First-principles data

| Formula | Space group | Theory | Volume per atom [Å3/atom] | expt. |
|---|---|---|---|---|
| EuGe2-type BaSi2 | - | r2SCAN | 25.5 | volume 25.20 Å³/atom (diffraction) |
| Cu2SiTe2Se | Imm2, #44 | r²SCAN+rVV10 | 23.8 | - |